compound, symmetry, functional, result, experimental value
C, Fd-3m, Tersoff (force field), Hill shear modulus 571.8 GPa; isotropic Young's modulus in the Voigt–Reuss–Hill (VRH) scheme 1202 GPa; elastic tensor component C11 1088 GPa; elastic tensor component C12 125.2 GPa; elastic tensor component C44 641.3 GPa; ν_VRH 0.051, "shear modulus 534.3 GPa (diamond, Brillouin scattering), Young's modulus 1000 GPa (diamond, type IIa), C11 1076 GPa (diamond, 300 K), C12 124 GPa (diamond, single crystal, 298 K, adiabatic), C44 577.4 GPa (cubic, 298 K), Poisson's ratio 0.0704 (cubic, 298 K, quasi-isotropic)"
hexagonal boron nitride, -, rev-vdW-DF2, Hill shear modulus 92.05 GPa; isotropic Young's modulus in the Voigt–Reuss–Hill (VRH) scheme 225.4 GPa; elastic tensor component C11 874.7 GPa; elastic tensor component C12 195.1 GPa; elastic tensor component C13 -2.93 GPa, "Young's modulus 84 GPa (h-BN, ceramic, 298 K), C11 811 GPa (hexagonal layered, inelastic x-ray scattering), C12 130 GPa (hexagonal, highly oriented pyrolytic); BN (cubic (c-BN), F-43m): shear modulus 405 GPa"
ordered Zr0.5Hf0.5O2, "I-4m2, tetragonal", MACE-MPA-0 (machine-learned potential), Hill shear modulus 37.96 GPa; isotropic Young's modulus in the Voigt–Reuss–Hill (VRH) scheme 105.5 GPa; elastic tensor component C11 279.0 GPa; elastic tensor component C12 104.0 GPa; elastic tensor component C13 119.7 GPa; elastic tensor component C33 203.7 GPa, -
Y4N3F3, "C2, monoclinic", PET-MAD-S 1.6 (machine-learned potential), Hill shear modulus 34.23 GPa; isotropic Young's modulus in the Voigt–Reuss–Hill (VRH) scheme 92.41 GPa, -